Simulation summary

HISS predicts that AgAuCuNbTe4 (#16) has a theoretical Eg^dir of 2.047 eV and a hole eff. mass (directional harmonic avg.) of 0.438 m0.
TASK gives Cs2LiAlCl6 (Fm-3m) an average electron effective mass of 0.62 m0.
BEEF-vdW predicts that Mo5RuAgAl (#25) has an electronic density of states near the Fermi level (within about 0.2 eV) of 0.662 states/eV per atom.
rev-vdW-DF2 gives K2Li2SnTe4 (#21) a hole eff. mass (directional harmonic avg.) of 0.889 m0.
HSE12 gives CaLaSi2 (#38) (remark: without LO-TO splitting) a highest-frequency Γ mode without LO–TO splitting of 346 cm⁻¹.
r2SCAN meta-GGA predicts that marcasite iron disulfide (#58) ((001) biaxial strain, ε = +1.5%) has a strain energy of 6.505 meV/atom and an average in-plane normal stress (+ tensile, − compressive) of 5.205 GPa.
HSE06 hybrid DFT predicts that kagome iron germanide has an electronic density of states near the Fermi level (within about 0.2 eV) of 0.301 states/eV per atom, a near-EF spin polarization of -6.15 % and a maximum site-projected spin moment of 2.887 μB. Experiment gives it an ordered moment of 1.5 μB (B35-type hexagonal kagome (CoSn type), single crystal, for Fe, neutron scattering).
r²SCANh predicts that BeCdSe2 (#115) has a theoretical energy gap of 2.57 eV.
PET-OMat-S (machine-learned potential) gives CrAgTe4 (P2/m) (remark: not the ground state; without LO-TO splitting) a highest-frequency Γ mode without LO–TO splitting of 228 cm⁻¹.
PET-OMat-S (machine-learned potential) predicts that CaMg6Y (#187) has a stiffness matrix element C44 of 15.32 GPa, a polycrystalline Poisson's ratio ν (Hill average) of 0.310, a vL (polycrystal) of 4.946 km s⁻¹, an isotropic aggregate VS of 2.594 km s⁻¹ and a Debye temperature from elastic constants of 292.3 K.
MGGAC gives BeCdSn2Sb4 (#121) a hole eff. mass (directional harmonic avg.) of 0.164 m0.
r2SCAN meta-GGA gives ReIr5 (#65) ((001) biaxial strain, ε = +1.5%) an atomic volume of 14.5 Å^3/atom.
PBEsol+D3(BJ)+SOC gives NaLaTe2 (#164) a theoretical energy gap of 1.12 eV.
DFT-LDA predicts that CaPt2Ge2 (#139) has an atomic volume of 18.2 Å^3/atom.
rVV10 gives WCo (#51) an atomic volume of 13.4 Å^3/atom.
PET-OMAD-S (machine-learned potential) predicts that MgMoPd6 (#123) has an atomic volume of 14.7 Å^3/atom.
HSE06 hybrid DFT predicts that aluminum arsenate (AlAsO4) (#82) has a theoretical Eg^dir of 6.510 eV.
DFT (PBEsol) gives Li4ZnAs2 (#166) an enthalpy of formation of -0.53 eV per atom.
MACE-MPA-0 (machine-learned potential) gives IrRh4Al5 (#83) a Hill shear modulus of 105.0 GPa, a Young's modulus (Voigt–Reuss–Hill average) of 270.5 GPa, a stiffness matrix element C11 of 348.0 GPa, a stiffness matrix element C12 of 132.9 GPa, a stiffness matrix element C13 of 155.9 GPa and a stiffness matrix element C33 of 331.1 GPa.
r2SCAN meta-GGA predicts that BaRh3B2 (#191) ((0001) biaxial strain, ε = -2%) has a cell length a of 5.627 angstrom, a unit-cell parameter c of 2.994 angstrom, a density of 9.457 g cm⁻³, an avg. NN distance rNN of 2.340 angstrom, a d_min(Rh–first shell) of 2.209 angstrom and a first-shell Rh bond distance (max.) of 2.209 angstrom.
r2SCAN meta-GGA predicts that ilmenite-type cadmium metastannate has a frequency of the lowest Γ-point optical mode (negative values denote imaginary frequencies) of 108.7 cm⁻¹, a Tr(κL)/3 at room temperature of 8.410 W/(m K), a 300 K lattice thermal conductivity (LTC) transverse to the c axis of 9.359 W/(m K), a lattice thermal conductivity in the c direction at room temperature of 6.513 W/(m K) and a direction-averaged lattice contribution to the thermal conductivity at room temperature with every element isotopically pure of 8.537 W/(m K).
PET-OMat-S (machine-learned potential) gives Sc2InGaN4 (#160) an enthalpy of formation of -0.90 eV per atom.
DFT (PBEsol) gives CdMg2Se3 (#71) a frequency of the lowest Γ-point optical mode (negative values denote imaginary frequencies) of 70.85 cm⁻¹.
r2SCAN meta-GGA gives Mg4ZnS2Te3 (#160) a density of 3.608 g cm⁻³, an avg. NN distance rNN of 2.571 angstrom, a cell length a of 4.288 angstrom, a unit-cell parameter c of 52.84 angstrom and an average nearest-neighbor distance at the 4-coordinate Mg site of 2.636 angstrom.
DFT-LDA gives Cd2PbSiPAs3 (#1) (remark: doubtful: it includes the strain energy of another functional's geometry) an enthalpy of formation of -0.01 eV per atom.
MACE-MPA-0 (machine-learned potential) gives YAuNi (#74) an atomic volume of 18.4 Å^3/atom.
r2SCAN meta-GGA predicts that AgInTe2 (I-42d) (-0.8% biaxial strain in the (100) plane) has a frequency of the lowest Γ-point optical mode (negative values denote imaginary frequencies) of 28.15 cm⁻¹.
DFT (PBEsol) gives Mg2HgZn2Se5 (#160) an enthalpy of formation of -0.77 eV per atom.
SevenNet-0 (machine-learned potential) predicts that BNbO4 (F-43m) has an atomic volume of 18.7 Å^3/atom. In the lab, BNbO4 (I41/amd) shows a volume of 8.81 Å³/atom (diffraction).
optB88-vdW gives Cu2ScInW4O16 (#5) a theoretical energy gap of 1.02 eV.
DFT-LDA gives rutile lead dioxide (remark: without LO-TO splitting) a highest-frequency Γ mode without LO–TO splitting of 641 cm⁻¹. Measurements on it find a highest zone-centre phonon of 653 cm⁻¹ (Raman).
WC gives VCoGe (#194) ((0001) biaxial strain, ε = -1.6%) (remark: doubtful: the average over energy may be far from the value at the Fermi level itself, and can even change the other way) an electronic density of states near the Fermi level (within about 0.2 eV) of 1.058 states/eV per atom.